DFT results

* Rh2UGe2 in I4/mmm, +1.6% uniaxial strain along [100]: PBEsol+SOC calculated E$_{g}$ 0.00 eV [observed: unstrained Rh2UGe2 (phase not stated): band gap 0 eV (a metal, no gap)]
* alpha-krypton(II) fluoride in I4/mmm, at 1 GPa: DFT (LDA) calculated E$_{g}$ 3.15 eV
* orthorhombic Co$_{2}$RuNiCu$_{3}$ in Fmm2, I4mm order with 40% unlike pairs: DFT (r2SCAN) (remark: doubtful) atomic volume 11.6 Å³ per atom
* triclinic Li$_{2}$PbMnCl$_{6}$ in P-1, spins parallel: DFT (LDA) highest spin moment of any atom 4.334 μB
* cubic MgNbCu$_{4}$ in F-43m: PET-OMAD-S (machine-learned potential) lowest ω$_{opt}$(Γ) (< 0 if imaginary) 85.41 cm^-1
* VCoGe in F-43m: AM05 (remark: doubtful: it includes the strain energy of another functional's geometry) E − E(P4/nmm) -358.9 meV per atom
* ordered W0.5Mo0.5IrRu2 in Amm2, no. 38, on the lattice of WMoIr2Co4: optB88-vdW electronic DOS in a window of about ±0.2 eV centered on the Fermi energy 0.562 states/eV per atom
* trigonal Sn$_{8}$Ge$_{7}$Si in P3m1, +1.5% biaxial strain in the (11-20) plane, other dimensions held: GFN1-xTB (tight binding) strain energy 5.141 meV per atom, half-trace of the in-plane stress tensor (compression negative) 1.906 GPa
* ScTi3Co8 in R3m: DFT (PBEsol) formation energy -0.35 eV atom⁻¹
* Hf2VSi2Ge in Cmmm: DFT (LDA) calculated E$_{g}$ 0.00 eV
* cubic Fe$_{2}$CrMn in Fm-3m: DFT (PBEsol) electronic DOS in a window of about ±0.2 eV centered on the Fermi energy 0.997 states/eV per atom, avg. Fermi velocity v$_{F}$ 2.574 10⁵ m/s, spin polarisation near the Fermi level 49.64 %, Hill-averaged shear modulus G$_{H}$ 96.41 GPa, Young's modulus E in the Hill approximation 256.0 GPa, elastic stiffness constant C$_{11}$ 311.3 GPa
* CuGaSiTe4 in I-4, on the lattice of CuInSiTe4: rSCAN calculated E$_{g}$ 1.24 eV
* Al2NP in R3m, at 8 GPa: sX-LDA calculated E$_{g}$ 0.00 eV
* Sb2STe2 in Cm: optB88-vdW (remark: doubtful: it includes the strain energy of another functional's geometry) formation energy -0.14 eV atom⁻¹
* rhombohedral CdSc$_{2}$SnO$_{6}$ in R3: DFT (r2SCAN) optical transition energy (median) 8.306 eV
* orthorhombic Ti$_{2}$Fe$_{7}$ in Fmmm: v2-sregTM (remark: doubtful) total magnetic moment per atom 1.34 μ_B/atom
* monoclinic MgMnO$_{2}$ in P2$_{1}$/m, +2.25% shear strain between [100] and [010]: mBJ total magnetic moment per atom 0.00 μ_B/atom
* YTiCl6 in Fm-3m: SevenNet-l3i5 (machine-learned potential) longitudinal sound speed in the polycrystalline material 5.275 km/s, shear sound speed (polycrystalline) 2.806 km/s, Debye temperature from elastic constants 292.6 K
* palmierite-type Ba$_{3}$Nb$_{2}$O$_{8}$ in R-3m: WC electron band mass 0.43 m_0
* monoclinic Ni$_{3}$Te$_{4}$ in C2/m: DFT (LDA) atomic volume 19.2 Å³ per atom
* monoclinic C$_{6}$H$_{3}$Cl$_{2}$NO$_{2}$ in P2$_{1}$/m, at 4 GPa: r2SCAN+D3(BJ) atomic volume 10.4 Å³ per atom [observed: C6H3Cl2NO2 (P21/m) at ambient pressure: volume 13.26 Å³/atom (293 K, diffraction)]
* C12H12Br4CuN2 in P-1, +1.6% biaxial strain in the (100) plane, other dimensions held: DFT (LDA) (remark: doubtful: a missing or small moment may come from starting with too little spin, or none) electronic DOS in a window of about ±0.4 eV centered on the Fermi energy 0.104 states/eV per atom
* Pd2TeSeS2 in P1, P1 order with 56% unlike pairs: Hartree-Fock (remark: doubtful: it includes the strain energy of another functional's geometry) total-energy difference E − E(ordered P21) 11.50 meV per atom
* Y3IrCuNiAl3 in P-62m: DFT (r2SCAN) atomic volume 18.9 Å³ per atom